Calculated properties

* zincblende gallium antimonide [#216], under 0.5 GPa pressure: DFT-r2SCAN calculated band gap 0.6 eV; vs measured: GaSb (sphalerite, F-43m) at ambient pressure: band gap 0.7 eV
* HfWAlC [P-6m2]: DFT-PBEsol calculated band gap 0.0 eV
* tetragonal CuScAs2 [#129], lattice parameters set to YCuAs2 values: DFT-PBEsol calculated band gap 0.0 eV
* zincblende aluminum phosphide: HSE06@PBE calculated band gap 2.3 eV; vs measured: band gap 2.5 eV (sphalerite, 298 K)
* zincblende aluminum arsenide, +1% strain along the [001] axis, no transverse cell relaxation: DFT-PBEsol calculated band gap 1.3 eV; vs measured: unstrained AlAs (zincblende, F-43m): band gap 2.13 eV (300 K, indirect)
* hexagonal Cu2Li [#191]: PBE+D3(BJ) calculated band gap 0.0 eV
* NiAs-type NiTe [P63/mmc]: DFT-HSE06 calculated band gap 0.0 eV
* rocksalt lead sulfide, under 1 GPa pressure: LAK calculated band gap 1.2 eV; vs measured: PbS (Fm-3m) at ambient pressure: band gap 0.41 eV (bulk)
* wurtzite boron phosphide: BLYP calculated band gap 1.3 eV; vs measured: BP (F-43m): band gap 2.0 eV (300 K)
* cubic cesium auride [#221], -1.2% biaxial strain parallel to (110): RPBE+D3 calculated band gap 1.3 eV; vs measured: unstrained CsAu (Pm-3m): optical gap 2.5 eV (strong excitonic absorption threshold, weaker absorption at lower energies, optical absorption)
* CuAu-ordered AlGaN2: WC calculated band gap 2.8 eV
* rhombohedral zinc silicon nitride [#160]: PBE+D3(BJ) calculated band gap 0.7 eV
* cubic zinc selenide, under 1.5 GPa pressure: GW (G0W0 from PBEsol) calculated band gap 2.4 eV; vs measured: ZnSe (F-43m) at ambient pressure: band gap 2.7 eV (bulk)
* tetragonal AlBP2 [#115], -0.75% biaxial strain parallel to (110): PBE0@PBE calculated band gap 1.9 eV
* rhombohedral lanthanum oxyfluoride [#166], lattice parameters set to YOF values: MS2 calculated band gap 4.7 eV
* tetragonal NiLaBN [#129]: DFT-PBEsol calculated band gap 0.0 eV; vs measured: band gap 0 eV (a metal, no gap)
* zincblende boron nitride: DFT-r2SCAN calculated band gap 5.0 eV; vs measured: band gap 6.0 eV (cubic (zincblende), indirect)
* YSc2InN4 [Cmmm]: DFT-r2SCAN calculated band gap 1.2 eV
* graphite (carbon) [#194], -1.2% biaxial strain parallel to (0001): PBE+D2 calculated band gap 0.0 eV; vs measured: unstrained C (graphite, P63/mmc): band gap 0.0 eV (0 K)
* rhombohedral CsO3Cl [#160]: PBE+D3 calculated band gap 4.8 eV
* hcp yttrium, under 1.5 GPa pressure: BLYP calculated band gap 0.0 eV; vs measured: Y (α, P63/mmc) at ambient pressure: band gap 0 eV (a metal, no gap)
* Ti [P6/mmm], at 4 GPa: DFT-r2SCAN calculated band gap 0.0 eV; vs measured: Ti (P63/mmc) at ambient pressure: band gap 0 eV (a metal, no gap)
* trigonal Sn2CaGe2 [#164]: revPBE+D3(BJ) calculated band gap 0.0 eV
* shandite-type Ni3Sn2S2 [R-3m], +1.5% biaxial strain in the (0001) plane: DFT (LDA) calculated band gap 0.0 eV; vs measured: unstrained Ni3Sn2S2 (R-3m): band gap 0 eV (metallic, no gap)
* sphalerite zinc telluride, +3% biaxial strain parallel to (001): DFT (LDA) calculated band gap 0.8 eV; vs measured: unstrained ZnTe (sphalerite, F-43m): band gap 2.25 eV (at Γ)
* tetragonal potassium tetrabromopalladate(II) [#123], [001] axis strained uniaxially by +2%: SCAN calculated band gap 1.5 eV; vs measured: unstrained K2PdBr4 (P4/mmm): optical gap 1.82 eV (single crystal, 8 K, optical absorption)
* tetragonal Al2PSb [#115]: DFT-PBE calculated band gap 0.6 eV
* trigonal ZnBeS2 [#156], [0001] axis strained uniaxially by +3%: HSE06@PBE calculated band gap 4.0 eV
* trigonal Al2InP2As [#156]: revTPSS calculated band gap 0.7 eV
* rhombohedral sodium indate [#166]: DFT-r2SCAN calculated band gap 2.7 eV; vs measured: band gap 3.9 eV (powder)
* α-MgH2 [P42/mnm]: GW (G0W0 from PBE) calculated band gap 5.7 eV
* zincblende zinc sulfide: HSE06@PBE calculated band gap 3.4 eV; vs measured: band gap 3.8 eV (zincblende, direct)